DFT results

compound; symmetry; functional; remark; E_f [eV atom⁻¹]; lab value
ScAl2InO6; Cm; MACE-MPA-0 (machine-learned potential); -; -2.8; -
B2 potassium chloride; Pm-3m; PET-OMat-S (machine-learned potential); -; -2.0; KCl (Fm-3m): formation enthalpy = -436 kJ/mol (standard enthalpy)
HfWO4; P2_1; LAK; doubtful: it includes the strain energy of another functional's geometry; -2.8; -
HfZrCN; P4/mmm; PBE; -; -1.4; -
Cd6Zn3HgSe2Te8; C2; PBEsol; -; -0.3; -
CaAg; Cmcm; PBE; -; -0.3; formation enthalpy = -56 kJ/mol (by solution calorimetry)
BeMgO2; P3m1; PBE; -; -2.5; -
Mg2CuAg3; R-3m; LDA; -; -0.1; -
NaLi3Nb4O12; R3; SevenNet-l3i5 (machine-learned potential); -; -2.4; -
WC-type niobium nitride; P-6m2; PET-MAD-S 1.6 (machine-learned potential); -; -1.4; NbN (phase not stated): formation enthalpy = -235.9 kJ/mol, or -1.222 eV/atom (298 K)
Ge2Sb2Te5; Cm; LDA; doubtful: it includes the strain energy of another functional's geometry; 0.0; Ge2Sb2Te5 (layered tetradymite-like, P-3m1): formation enthalpy = -96.16 kJ/mol (298 K, silver-saturated, extrapolated from 455-505 K, EMF of galvanic cells)
ordered ZrSi0.5Ge0.5; P2_1/m; PBE; -; -0.9; -
TaMoCN; P-6m2; PBEsol; -; -0.4; -
HgZn3S4; Cm; SevenNet-0 (machine-learned potential); -; -0.6; -
Hg2InGa3Se8; C2; LDA; doubtful: it includes the strain energy of another functional's geometry; -0.5; -
palladium ditelluride; Pa-3; r2SCAN; -; -0.3; PdTe2 (P-3m1): formation enthalpy = -75.75 kJ/mol, or -0.2617 eV/atom (298.15 K, solution calorimetry)